Simulation summary

## SiSn (Pmm2)
SevenNet-l3i5 (machine-learned potential) results
V/N: 27.4 Å^3/atom

## InAlPAs (Pm), +3% uniaxial strain along [010]
GGA-PBEsol results
V/N: 24.3 Å^3/atom

## TaCa2ScO6 (Pmm2)
MACE-MPA-0 (machine-learned potential) results
V/N: 13.6 Å^3/atom

## MoW3 (R-3m)
rSCAN results
V/N: 15.7 Å^3/atom

## CaTeO4 (Cmcm)
GGA-PBEsol results
V/N: 15.2 Å^3/atom
lab value: CaTeO4 (Pna21): volume = 16.87 Å³/atom (293 K, diffraction)

## tin dioxide (P6422)
PET-OMat-S (machine-learned potential) results
V/N: 23.2 Å^3/atom
lab value: SnO2 (P42/mnm): volume = 11.92 Å³/atom (diffraction)

## SnMgSSe (P-6m2), at 6 GPa
rev-vdW-DF2 results
V/N: 25.8 Å^3/atom

## germanium dioxide (P41212), at 6 GPa
SevenNet-0 (machine-learned potential) results
remark: doubtful: it relaxed to a cell whose proportions differ from the given one's by over 8%
V/N: 12.7 Å^3/atom
lab value: GeO2 (P42/mnm) at ambient pressure: volume = 9.22 Å³/atom (diffraction)

## Ag2InGaTe4 (Ama2)
GGA-PBE results
V/N: 33.6 Å^3/atom

## Al3In2Sc3N8 (Cm)
PET-OMat-S (machine-learned potential) results
V/N: 10.9 Å^3/atom

## ZnHgTe2 (P3m1)
LDA results
V/N: 30.5 Å^3/atom

## TaBiPb2O6 (Pmna)
vdW-DF-C09 results
V/N: 15.2 Å^3/atom

## Zr3O (R32)
GGA-PBE results
V/N: 18.1 Å^3/atom
lab value: Zr3O (R-3c): volume = 17.83 Å³/atom (diffraction)

## Cu3HgS4 (Pm), at 4.5 GPa
GGA-PBEsol results
V/N: 17.7 Å^3/atom

## Sc3In2N5 (I4/mmm), -2% biaxial strain in the (001) plane
revTPSS results
V/N: 11.7 Å^3/atom

## GaInP2 (P3m1)
GGA-PBE results
V/N: 23.7 Å^3/atom

## CsCl-type cobalt aluminide
GGA-PBEsol results
V/N: 11.3 Å^3/atom

## Cu2SeTe (P-6m2)
PET-OMAD-S (machine-learned potential) results
V/N: 18.1 Å^3/atom

## GeSiO4 (I-4), +1.5% biaxial strain in the (001) plane
r²SCAN results
V/N: 15.6 Å^3/atom

## NbBiSr2O6 (P4/mmm)
MACE-MPA-0 (machine-learned potential) results
V/N: 15.6 Å^3/atom

## BiPbPd (I4mm), under biaxial strain of +1.5% in the (001) plane
optB88-vdW results
V/N: 27.3 Å^3/atom

## AlGaInN3 (Cm), uniaxially strained by +1% along [100]
GGA-PBE results
V/N: 12.8 Å^3/atom

## FeMnOS (R3m)
GGA-PBEsol results
V/N: 11.7 Å^3/atom

## SnGeSi (Pmm2), uniaxially strained by -0.75% along [001]
GGA-PBEsol results
V/N: 25.3 Å^3/atom

## Pb2CGe (P-4m2)
GGA-PBEsol results
V/N: 24.7 Å^3/atom

## W2Se3S (R3m)
rev-vdW-DF2 results
V/N: 20.0 Å^3/atom

## bismuth cobaltite (R3c)
GGA-PBEsol results
V/N: 10.9 Å^3/atom

## NiMnCs2F6 (R3m)
PBE+U results
V/N: 17.3 Å^3/atom

## NiLuGe3 (Cmmm)
GGA-PBE results
V/N: 17.8 Å^3/atom

## ZrPtS4 (P2/m)
PBE+D3(BJ) results
V/N: 19.7 Å^3/atom

## Pt3Mn3SbP2 (P-6)
MACE-MPA-0 (machine-learned potential) results
V/N: 16.0 Å^3/atom

## CuAl4 (C2/m), at 10 GPa
MACE-MPA-0 (machine-learned potential) results
V/N: 14.1 Å^3/atom